DFT results

| Compound | Symmetry | System | Method | Remark | Highest optical phonon frequency at Γ [1/cm] | experimental value |
|---|---|---|---|---|---|---|
| trigonal Te | P3221 | -2.25% biaxial strain in the (0001) plane | vdW-DF2 | doubtful: it relaxed to a cell whose proportions differ from the given one's by over 8%; without LO-TO splitting | 127 | unstrained Te (crystalline tellurium, P3121): highest zone-centre phonon = 142 cm⁻¹ (Raman scattering) |
| GePb4C5 | R3m | - | PET-OMAD-S (machine-learned potential) | without LO-TO splitting | 1428 | - |
| cubic RbCdCl3 | Pm-3m | - | vdW-DF-C09 | without LO-TO splitting | 260 | - |
| 2H-Ag | - | -1.5% biaxial strain in the (0001) plane | GFN1-xTB (tight binding) | without LO-TO splitting | 156 | - |
| Hf2ZrTiO8 | Cmmm | -1.2% biaxial strain in the (010) plane | DFT (PBEsol) | without LO-TO splitting | 815 | - |
| spinel MnIn2O4 | - | - | r2SCAN meta-GGA | without LO-TO splitting | 582 | - |
| CuAu-type CuInSe2 | - | -2% biaxial strain in the (001) plane | PBEsol+D3 | without LO-TO splitting | 228 | unstrained CuInSe2 (I-42d): highest zone-centre phonon = 212 cm⁻¹ (unpolarised far-infrared reflectivity) |
| BaPd2Sb2 | P4/mmm | - | CHGNet 0.3.0 (machine-learned potential) | without LO-TO splitting | 171 | - |
| ScAgI4 | P2/m | - | DFT-LDA | without LO-TO splitting | 239 | - |
| Bi2Te2S | R-3m | +2.4% biaxial strain in the (0001) plane | PBE+D3(BJ) | without LO-TO splitting | 184 | - |
| EuZrO2Cl2 | P4mm | - | MACE-MPA-0 (machine-learned potential) | without LO-TO splitting | 509 | - |
| YPbPI2 | P-6m2 | at 6 GPa | PBE+D3(BJ) | without LO-TO splitting | 415 | - |
| Ga | Cmce | - | DFT (PBEsol) | doubtful: the k-mesh, or the interpolation on it, may be too coarse; without LO-TO splitting | 239 | highest zone-centre phonon = 246 cm⁻¹ (Raman scattering) |
| LiCrAsI | P3m1 | - | revPBE | without LO-TO splitting | 319 | - |
| alpha-LiAlO2 | R-3m | -1.5% uniaxial strain along [0001], other dimensions held | RPBE | without LO-TO splitting | 698 | - |
| Hg4SSe2Te | Cm | - | Stillinger-Weber (force field) | without LO-TO splitting | 332 | - |
| PdPt | P4/mmm | on the lattice of NiPt | CHGNet 0.3.0 (machine-learned potential) | without LO-TO splitting | 276 | - |
| HfTiS4 | P-3m1 | -1% biaxial strain in the (0001) plane | PBE+D3(BJ) | without LO-TO splitting | 367 | - |
| PbSi2N4 | Cc | - | PET-OMAD-S (machine-learned potential) | without LO-TO splitting | 995 | - |
| Si2GeSn | P-4m2 | - | GFN1-xTB (tight binding) | without LO-TO splitting | 351 | - |
| TiGa | P4/nmm | - | DFT-LDA | without LO-TO splitting | 240 | - |
| B2AsSb | P-4m2 | +2% biaxial strain in the (001) plane, other dimensions held | r2SCAN meta-GGA | without LO-TO splitting | 650 | - |
| InScO3 | P63/mmc | on the lattice of InGaO3 | DFT (PBEsol) | without LO-TO splitting | 738 | - |
| MgZnO2 | P3m1 | +2% biaxial strain in the (10-10) plane | DFT (PBE) | without LO-TO splitting | 504 | - |
| HfZrTi4N6 | P3m1 | - | PET-OMat-S (machine-learned potential) | without LO-TO splitting | 558 | - |
| C | - | sheet, +1% uniaxial strain in its plane, at right angles to a shortest lattice vector, other dimensions held | rSCAN | doubtful: the k-mesh, or the interpolation on it, may be too coarse; without LO-TO splitting | 1601 | - |
| RuCoNi2B4 | Pm | - | SevenNet-l3i5 (machine-learned potential) | without LO-TO splitting | 624 | - |
| CdZn3S2Se2 | R3m | +1.2% biaxial strain in the (11-20) plane | r2SCAN meta-GGA | without LO-TO splitting | 326 | - |
| LaH3O3 | P63 | on the lattice of YH3O3 | DFT (PBEsol) | without LO-TO splitting | 3422 | unstrained LaH3O3 (hexagonal, P63/m): highest zone-centre phonon = 3616 cm⁻¹ (powder, FT-IR) |
| W2CoNi | Pmmm | - | PET-OMat-S (machine-learned potential) | without LO-TO splitting | 238 | - |
| HfTi3O8 | P-42m | on the lattice of HfZr3O8 | r2SCAN meta-GGA | without LO-TO splitting | 714 | - |
| GaAlAsSb | P3m1 | +1.6% uniaxial strain along [0001] | PBE+D3(BJ) | without LO-TO splitting | 326 | - |